First-principles data

Formula; Symmetry; System; Theory; Remark; Result; observed
B4 Ba1 Ru4 Th1; F222, #22; -; r2SCAN; -; magnetic moment 0.0 Bohr magnetons per atom; -
bismoclite (BiOCl); -; -; HSE06+D3; -; formation energy -1.4 eV atom⁻¹; formation enthalpy -366.9 kJ/mol (tetragonal, 298 K)
N2 Te1 Th2; P-3m1, #164; compare: structure; RPBE; -; "RPBE equilibrium volume 22.45 Å^3/atom; RPBE formation energy -1.623 eV atom⁻¹"; N2 Te1 Th2 (I4/mmm): volume 21.81 Å³/atom (diffraction)
Be1 C1 N2; Pmc2_1, #26; -; r²SCAN+rVV10; -; V/N 10 Å^3/atom; -
Ag1 H2 Na1; I-42d, #122; -; r2SCAN; -; formation energy -0.1 eV atom⁻¹; -
dimer configuration H-Si(O)(O)-O-Si-Br strained by +0.5%; -; -; Quantum ESPRESSO (PBE, equivalent core); -; "O 1s core-level shift -0.13 eV; Si 2p binding energy shift of the right atom 1.63 eV"; -
H|Si2Ge1|H with 20×10¹² electrons per cm²; -; -; r2SCAN; -; "energy-gap Stark shift -98 meV; capacitance equivalent thickness 1.67 nm"; -
Sillén-type BaBiO2Br; Cmcm, #63; -; HSE06; -; calculated energy gap 4.2 eV; -
Po2 Ra3 S3 Sc1(11-22); P6_3/mcm, #193; -; r²SCAN+rVV10; -; surface energy per unit area 0.6 J m⁻²; -
Br4 Cs2 Pd1(301); I4/mmm, #139; -; r²SCAN+rVV10; -; surface energy per unit area 0.2 J m⁻²; -
WS2–30% MoS2 solid solution with 10^20.6 cm⁻³ Ta doping, grown at 1100 °C (anion share 0.7); -; -; VASP (PBEsol with hybrid band edges); in holes, at the solubility limit; log10 of the doping limit in cm⁻³ 20.58; -
NaInP2O7; P21/c; -; evGW0; -; calculated energy gap 7.9 eV; -
layered LiVO2; -; neutral point defect Vac_O, O-rich; r²SCAN+U; -; formation energy E_f 6.0 eV; -
YAP (YAlO3); -; -; r²SCAN+rVV10; -; magnetic moment 0.0 Bohr magnetons per atom; -
Ge3 Rh1 Sr1(110); I4mm, #107; -; r2SCAN; -; surface energy per unit area 1.1 J m⁻²; -
N-doped ZnTe (10^19.4 cm⁻³) grown at 300 °C with an anion share of 0.31; -; -; our DFT code (r²SCAN); in holes, at the solubility limit; log10 of the doping limit in cm⁻³ 14.76; -
TaC/HfO2 (2.6 nm)/SiO2 (0.4 nm) with 2 N in the oxygen plane; -; -; PBEsol; -; work of separation 5.71 J m⁻²; -
AuInCl6; C2; (001) surface; r²SCAN+rVV10; -; surface energy per unit area 0.1 J m⁻²; -
Mg2 Nd1 Ni1; Cmcm, #63; -; r2SCAN; -; V/N 23 Å^3/atom; -
Br1 Te1 Y1; Pmmn, #59; -; rev-vdW-DF2; -; "crystallographic density Dx 4.76 g/cc; decomposition energy (negative if stable) 18 meV atom⁻¹"; -
Ge in Si(001) (strain −4%, Δμ_H = −0.145 eV); -; -; VASP (PBE); -; "E_surf 0.367 J m⁻²; critical Δμ for surface clearing -0.900 eV; distance in chemical potential to a phase boundary 0.087 eV; ΔE_seg -0.0335 eV"; -
Ga1 Zn4; P-3m1, #164; -; r2SCAN; -; "crystallographic density Dx 7.38 g/cc; decomposition energy (negative if stable) 47 meV atom⁻¹; cohesion energy 1.70 eV atom⁻¹; density of states at the Fermi energy 0.23 per eV per atom"; -
Cs2Zn2O3; C2/m; -; r2SCAN; -; formation energy -1.5 eV atom⁻¹; -
Fe1 Ru4 Si5; R-3m, #166; -; r2SCAN; -; magnetic moment 0.0 Bohr magnetons per atom; -
Ge3 O8 Ti1(001); P-4m2, #115; against: Si; band alignment (HSE06, as a correction to r²SCAN+rVV10); -; "HSE06 conduction band offset relative to silicon -0.47 eV; hole barrier Φh from Si at the HSE06 level 4.03 eV; HSE06 carrier barrier min(ΔEc, ΔEv) from Si -0.47 eV"; -
Cl2 Cs1 F2 Sc1; P4/mmm, #123; -; r²SCAN+rVV10; -; V/N 24 Å^3/atom; -
α-YC2; -; -; PBE; -; formation energy -0.2 eV atom⁻¹; formation enthalpy -90.9 kJ/mol (give or take 0.059, at 298 K, by Knudsen effusion mass spectrometry)
InSe, doped with 10^17.6 cm⁻³ Cd, grown at 650 °C with anion share 0.9; -; -; our DFT code (r²SCAN); -; "log10 of the hole concentration in cm⁻³ 17.45; decimal logarithm of the solubility in atoms per cubic centimetre 17.86; supersaturation (μ − μ_sat) -0.0581 eV"; -
Bi3 Na2 Te6(01-18); R-3m, #166; -; r2SCAN; -; work function φ 4.3 eV; -
Ga1 I2 Li1; P2_1/m, #11; -; HSE06; -; calculated smallest direct gap 1.82 eV; -
Ca3 Ni6 Y1; P2/m, #10; -; r2SCAN; -; calculated energy gap 0.0 eV; -
BaAuSn; Imm2; (110) surface; r2SCAN; -; surface energy per unit area 0.7 J m⁻²; -